{"compound": "Cl4Ti", "space_group": "P21/c, #14", "method": "BEEF-vdW", "E_f [eV atom⁻¹]": -1.77}
{"compound": "AlB2-type B2Cr", "method": "vdW-DF3-opt2", "longitudinal sound velocity [km/s]": 9.89, "transverse acoustic velocity [km/s]": 6.00, "Debye temperature [K]": 998, "experiment": "Debye temperature 545 K (calorimetric, low-temperature specific heat)"}
{"compound": "Cs2I6Sn", "space_group": "Fm-3m, #225", "method": "optB86b-vdW", "average volume per atom [Å3/atom]": 43.4, "experiment": "volume 43.67 Å³/atom (293 K, diffraction)"}
{"compound": "EuGeKS4", "space_group": "P21, #4", "method": "GGA-PBEsol", "magnetic moment [μB per atom]": 0.86}
{"compound": "B6La", "space_group": "Pm-3m, #221", "method": "optB88-vdW", "E_f [eV atom⁻¹]": -0.58, "experiment": "formation enthalpy -0.5928 eV/atom (298 K, solution calorimetry in Pt)"}
{"compound": "Be4Si2O7(OH)2", "space_group": "Cmc21", "method": "PBE0", "unit cell dimension a [angstrom]": 8.720, "b lattice parameter [angstrom]": 15.308, "c lattice constant [angstrom]": 4.572, "experiment": "a = 8.713, b = 15.268, c = 4.568 Å (diffraction, on the paper's own axes)"}
{"compound": "CsErSe3Zn", "space_group": "Cmcm, #63", "method": "PBE+D3", "unit cell dimension a [angstrom]": 4.085, "b lattice parameter [angstrom]": 15.834, "c lattice constant [angstrom]": 10.769, "experiment": "a = 4.117, b = 15.816, c = 10.857 Å (153 K, diffraction, on the paper's own axes)"}
{"compound": "cubic Laves phase GdRh2", "method": "GGA-PBEsol", "Gd spin moment [μB]": 6.98}
{"compound": "spinel Cr2MnS4", "method": "optB88-vdW", "Mn spin moment [μB]": 3.84, "Cr spin moment [μB]": 2.54, "experiment": "ordered moment 4.7 μB (powder, for Mn, 4.2 K, neutron diffraction), ordered moment 3 μB (powder, for Cr, 4.2 K, neutron diffraction)"}
{"compound": "sigma-phase AlTa2", "method": "HSE06+D3", "average volume per atom [Å3/atom]": 16.3}
{"compound": "rhombohedral AlLaO3", "space_group": "R-3c, #167", "method": "revPBE+D3", "bulk modulus B0 [GPa]": 186, "experiment": "bulk modulus 177 GPa (rhombohedral perovskite, XRD)"}
{"compound": "L21 Co2SnTi", "method": "LDA", "E_f [eV atom⁻¹]": -0.42, "experiment": "formation enthalpy -154 kJ/mol (powder, 298 K, high-temperature direct synthesis calorimetry)"}
{"compound": "zircon GdO4V", "method": "PBE+U", "unit cell dimension a [angstrom]": 7.277, "c lattice constant [angstrom]": 6.380, "experiment": "a = 7.199, c = 6.335 Å (powder)"}
{"compound": "LiSrAlF6", "space_group": "P-31c", "method": "optB86b-vdW", "average volume per atom [Å3/atom]": 12.8}
{"compound": "BiLaPd", "space_group": "F-43m, #216", "method": "optB86b-vdW", "shear modulus (isotropic average) [GPa]": 33.8, "isotropic modulus of elasticity E [GPa]": 88.4, "aggregate Poisson's ratio": 0.307, "elastic tensor component C11 [GPa]": 133, "elastic tensor component C12 [GPa]": 47.9, "elastic tensor component C13 [GPa]": 47.9, "experiment": "Young's modulus 83 GPa (half-Heusler, polycrystal, spark plasma sintered, PEM)"}
{"compound": "As2Pt", "space_group": "Pa-3, #205", "method": "r2SCAN+D3", "bulk modulus B0 [GPa]": 160, "experiment": "bulk modulus 224 GPa (cubic pyrite, powder, synchrotron X-ray diffraction in diamond anvil cell)"}